{"compound": "PdPtNi8", "space_group": "P4/m", "method": "DFT-HSE06", "remark": "doubtful: it relaxed to a cell whose proportions differ from the given one's by over 8%", "formation energy [eV/atom]": -0.19}
{"compound": "1T-tantalum diselenide", "system": "+1% uniaxial strain along [1-100]", "measured": "unstrained TaSe2 (phase not stated): band gap = 0 eV (a metal, no gap)", "method": "HSE06+D3(BJ)", "calculated band gap [eV]": 0.00}
{"compound": "In3Al2P2As3", "space_group": "R3m", "method": "PET-OMat-S+D3(BJ) (machine-learned potential)", "elastic constant C44 [GPa]": 27.81, "Poisson's ratio (Hill average)": 0.289, "Vickers hardness (empirical estimate) [GPa]": 4.784, "longitudinal speed of sound in a polycrystal [km/s]": 4.842, "transverse speed of sound in a polycrystal [km/s]": 2.636, "elastic Debye temperature [K]": 299.6}
{"compound": "LiRh2Al", "space_group": "Fm-3m", "method": "DFT-HSE06", "calculated band gap [eV]": 0.00}
{"compound": "InAl4N5", "space_group": "R-3m", "method": "SCAN+rVV10", "volume [Å³/atom]": 9.0}
{"compound": "YAgS2", "space_group": "P212121", "method": "DD-r2SCANH", "calculated band gap [eV]": 2.84}
{"compound": "Lu2AsBi", "space_group": "R-3m", "system": "+2.4% biaxial strain in the (0001) plane, other dimensions held", "method": "HISS", "lowest optical phonon at the zone centre (negative if imaginary) [cm⁻¹]": 76.30}
{"compound": "HfMoGaC", "space_group": "P-3m1", "method": "AM05", "volume [Å³/atom]": 14.3}
{"compound": "AgGa3As2Se2", "space_group": "P-4m2", "system": "+2.4% biaxial strain in the (110) plane", "method": "CAM-B3LYP", "volume [Å³/atom]": 24.7}
{"compound": "SrRhSi6", "space_group": "P4/mmm", "method": "MS-PBEl", "volume [Å³/atom]": 17.2}
{"compound": "IrPd2Al4", "space_group": "Cmmm", "method": "DFT-r2SCAN", "volume [Å³/atom]": 15.2}
{"compound": "MgHgZn2Te4", "space_group": "P-4m2", "method": "r2SCAN+D4", "mean electron effective mass [m_e]": 0.10}
{"compound": "ZrIr5P", "space_group": "P4/mmm", "method": "DFT-r2SCAN", "formation energy [eV/atom]": -0.66}
{"compound": "Be2GeTiP4", "space_group": "I-4", "method": "DFT-r2SCAN", "remark": "doubtful", "hole mass (harmonic mean over directions) [m_e]": 1.927}
{"compound": "cubic aluminum arsenide", "measured": "volume = 22.67 Å³/atom (diffraction)", "method": "AFQMC", "volume [Å³/atom]": 22.9}
{"compound": "Fr2WOCl5", "space_group": "I4mm", "system": "+1% biaxial strain in the (001) plane", "method": "DFT-PBEsol", "volume [Å³/atom]": 30.4}